{"compound": "C2H6N10O2", "space_group": "P-1", "method": "r2SCAN+D4", "volume [Å³ per atom]": 8.8, "observed": "volume = 8.73 Å³/atom (153 K, diffraction)"}
{"compound": "IrAlO4", "space_group": "I41md", "system": "at 7.5 GPa", "method": "r2SCAN meta-GGA", "lattice constant a [Å]": 6.208, "lattice constant c [Å]": 5.936, "density [g/cm³]": 8.223, "mean distance to the nearest neighbour [Å]": 1.874, "shortest distance from Ir to its first shell of neighbours [Å]": 1.903, "longest distance from Ir to its first shell of neighbours [Å]": 1.965}
{"compound": "In4AlP3Sb2", "space_group": "#44", "method": "SG4", "remark": "doubtful: it includes the strain energy of another functional's geometry", "energy of formation [eV per atom]": -0.09}
{"compound": "RuCo2Ni2", "space_group": "#12", "method": "vdW-DF2", "volume [Å³ per atom]": 12.4}
{"compound": "MnRu2Co3", "space_group": "#12", "method": "HISS", "density of states within about 0.2 eV of the Fermi level [states/eV per atom]": 0.331, "spin polarisation near the Fermi level [%]": -0.79, "largest spin moment on one atom [μB]": 3.770}
{"compound": "InAlO3", "space_group": "#221", "method": "LAK", "energy of formation [eV per atom]": -2.19}
{"compound": "IrGe", "space_group": "Pnma", "method": "MVS", "density of states within about 0.2 eV of the Fermi level [states/eV per atom]": 0.494}
{"compound": "Rh", "space_group": "#166", "method": "GFN1-xTB (tight binding)", "volume [Å³ per atom]": 14.3, "observed": "Rh (Fm-3m): volume = 13.75 Å³/atom (diffraction)"}
{"compound": "Cu3CS4", "space_group": "#121", "method": "PET-OMat-S (machine-learned potential)", "elastic constant C44 [GPa]": 48.42, "Poisson's ratio (Hill average)": 0.329, "longitudinal speed of sound in a polycrystal [km/s]": 5.809, "transverse speed of sound in a polycrystal [km/s]": 2.935, "elastic Debye temperature [K]": 392.2}
{"compound": "ordered Sn0.5Si0.5O2", "space_group": "#91", "method": "MACE-MPA-0 (machine-learned potential)", "volume [Å³ per atom]": 22.6}
{"compound": "C16H12N8Se2", "space_group": "#2", "method": "HSE06+D3", "lattice constant a [Å]": 5.593, "lattice constant b [Å]": 7.802, "lattice constant c [Å]": 9.831, "density [g/cm³]": 1.909, "mean distance to the nearest neighbour [Å]": 1.193, "shortest distance from H to its first shell of neighbours [Å]": 1.026}
{"compound": "Fe5Co5PtNi", "space_group": "#44", "system": "-0.5% biaxial strain in the (001) plane", "method": "DFT (PBEsol)", "net moment [μB per atom]": 1.93}